- MnP-type platinum monosilicide, under biaxial strain of -0.75% in the (010) plane: PBEsol cell volume per atom 14.8 Å³/atom [experiment: unstrained PtSi (Pnma): volume = 14.95 Å³/atom (diffraction)]
- gamma-CuTi (P4/nmm): PBEsol DOS near EF (about ±0.2 eV) 0.602 states/eV per atom, average vF 3.949 10⁵ m/s, total energy with respect to the P-6m2 structure -243.9 meV/atom
- NiFe (C2/m), +1.5% biaxial strain in the (100) plane, other dimensions held: LDA DOS near EF (about ±0.2 eV) 0.911 states/eV per atom, average vF 2.931 10⁵ m/s, DOS spin polarization near EF -63.13 %, maximum local spin moment 2.667 μB [experiment: unstrained NiFe (alloy, Fm-3m): ordered moment = 2.6 μB (for Fe, neutron diffuse scattering)]
- PbSi2C2Sn (P3m1): PET-OMat-S (machine-learned potential) elastic constant C11 160.2 GPa, elastic constant C12 57.36 GPa, elastic constant C13 6.33 GPa, elastic constant C33 62.89 GPa, elastic constant C44 -10.00 GPa
- TiGeO4 (Cmmm): rigid-ion Morse (force field) K0 253 GPa
- zinc-blende GaN (F-43m): GFN1-xTB (tight binding) cell volume per atom 12.9 Å³/atom [experiment: GaN (P63mc): volume = 11.52 Å³/atom (diffraction)]
- TiZrBa2O6 (P4mm): PBEsol E_form -3.29 eV per atom
- In4TeSe2S (R3m): PET-OMat-S+D3(BJ) (machine-learned potential) E_form -0.44 eV per atom
- Ti2SiGe (Pmmm): LDA lowest zone-centre optic mode frequency (negative when imaginary) 82.80 1/cm
- aluminium (Al): PBEsol (remark: doubtful) average vF 14.30 10⁵ m/s
- NaInO (P4/mmm), under biaxial strain of +0.75% in the (110) plane: PBEsol cell volume per atom 16.8 Å³/atom
- SnBaCs2I6 (P4/m), under biaxial strain of -0.5% in the (001) plane: HSE06@PBE calculated minimum vertical band gap 2.167 eV
- sodium hexafluoroarsenate(V) (NaAsF6) (R-3): CHGNet 0.3.0 (machine-learned potential) cell volume per atom 14.7 Å³/atom
- Cd2SSe (C2/m), +1.5% biaxial strain in the (100) plane, other dimensions held: revPBE+D3(BJ) calculated band-gap energy 0.36 eV
- B2 RuAl (Pm-3m), +1% biaxial strain in the (111) plane: PET-MAD-S 1.6 (machine-learned potential) (remark: without LO-TO splitting) highest Γ-point phonon frequency 327 1/cm
- HAsTe3 (R-3), P = 0.5 GPa: PBE+D3(BJ) DOS near EF (about ±0.2 eV) 0.455 states/eV per atom
- Sn3Pb4Se7 (R-3m): LDA cell volume per atom 26.7 Å³/atom
- ScSbSe3 (R3m): PET-OMAD-S (machine-learned potential) elastic constant C11 61.84 GPa, elastic constant C12 24.04 GPa, elastic constant C13 11.29 GPa, elastic constant C33 30.83 GPa, elastic constant C44 0.79 GPa
- W4Se5Te3 (P3m1), -1% uniaxial deformation along [1-100]: PBE+D3(BJ) calculated band-gap energy 0.60 eV
- CuAu-ordered GaInSb2 (P-4m2), under biaxial strain of -1.5% in the (110) plane: PET-MAD-S 1.6 (machine-learned potential) cell volume per atom 31.4 Å³/atom
- Os2ThB2 (Fddd), under biaxial strain of +1% in the (010) plane: r2SCAN distance from boron to the furthest atom in its first coordination sphere 2.169 angstrom, εzz (z normal to the (010) plane) -0.741 %
- Mn5Na6K2O10 (Cm): r2SCAN maximum local spin moment 3.410 μB
- rock salt strontium monotelluride (Fm-3m): r2SCAN Hill-averaged shear modulus GH 22.40 GPa, Hill Young's modulus EH 55.36 GPa, elastic constant C11 82.38 GPa, elastic constant C12 11.19 GPa, elastic constant C44 16.28 GPa
- AlBAs2, 2D sheet: PBE0@PBE calculated band-gap energy 2.86 eV
- ZrSn3S8, sheet: HSE06@PBE E_vac − E_VBM 7.23 eV
- barium hafnium sulfide (BaHfS3) (P63/mmc): PBE density 5.334 g/cm^3, mean nearest-neighbour distance 2.728 angstrom, lattice parameter a 6.912 angstrom, cell length c 6.200 angstrom, average distance from the Hf site to its 6 nearest neighbors 2.546 angstrom
- AlGaSc2N4 (Cm), under biaxial strain of -1.5% in the (001) plane: CHGNet 0.3.0 (machine-learned potential) cell volume per atom 10.2 Å³/atom
- Ni6Ge2P (P-62m), -1% biaxial strain in the (0001) plane: r2SCAN DOS near EF (about ±0.2 eV) 0.223 states/eV per atom
- BAlN2 (P-4m2), biaxially strained by -1.5% in the (001) plane, cell otherwise fixed: GW (G0W0@PBEsol) calculated minimum vertical band gap 4.613 eV
- Ni3Bi4 (C2/m): PBE cell volume per atom 21.5 Å³/atom
- FeCo (Cmmm), +1% strain along [001], no Poisson relaxation: PBEsol mean nearest-neighbour distance 2.425 angstrom, minimum first-shell coordination distance d_min of Fe 2.425 angstrom, distance from iron to the furthest atom in its first coordination sphere 2.426 angstrom
- ZrSc2O5 (Cmc21): PBEsol (remark: doubtful) harmonic mean of the directional hole effective masses 1.270 m₀